Computed values

MnCoAgSn in F-43m, -1.6% uniaxial strain along [111]; LDA; V/N 14.4 A^3/atom
MoWSSe3 in P3m1; rev-vdW-DF2; V/N 19.9 A^3/atom
MoIrGe2 in P21, -0.8% biaxial strain in the (001) plane; MACE-MPA-0 (machine-learned potential); V/N 15.1 A^3/atom
4H-SiC, +2% uniaxial strain along [0001]; PBE; V/N 10.7 A^3/atom [measured: unstrained SiC (24-layer polytype, R3m): volume = 10.37 Å³/atom (diffraction)]
TiMoSi4 in F222, +1.5% uniaxial strain along [001]; PBE; V/N 13.9 A^3/atom
ordered SnS0.5Se0.5, sheet; HSE06; CBM depth below vacuum 3.06 eV
BaSrZr2O6 in P4/mmm, +2% biaxial strain in the (001) plane; PBEsol; half-trace of the in-plane stress tensor (compression negative) 6.716 GPa
Pt2MnGa in Fm-3m, on the lattice of Co2MnGa; r²SCAN; net magnetization 0.99 μB/atom
CdCrF4 in I4/mcm, +1.5% shear strain between [110] and [001]; PET-OMat-S (machine-learned potential); energy relative to the unstrained structure 0.285 meV/atom; shear stress 0.448 GPa
Sn2PtS4Se2, sheet, -1.6% biaxial strain in its plane; PET-MAD-S 1.6 (machine-learned potential); energy relative to the unstrained structure 6.042 meV/atom; mean in-plane stress (σxx + σyy)/2 (negative in compression) -1.569 N/m
Hf2ZrTaSe8 in P2/m; r2SCAN+D3(BJ); a-axis lattice constant 6.390 angstrom; length of lattice vector b 3.680 angstrom; unit-cell parameter c 12.40 angstrom; crystal density 7.183 g/cm³; average nearest-neighbor distance ⟨dNN⟩ 2.638 angstrom; interaxial angle β in the conventional cell 90.06 deg
ScPO4 in I-4, +2.4% biaxial strain in the (001) plane; PBEsol (remark: doubtful); hole eff. mass (directional harmonic avg.) 1.952 m_0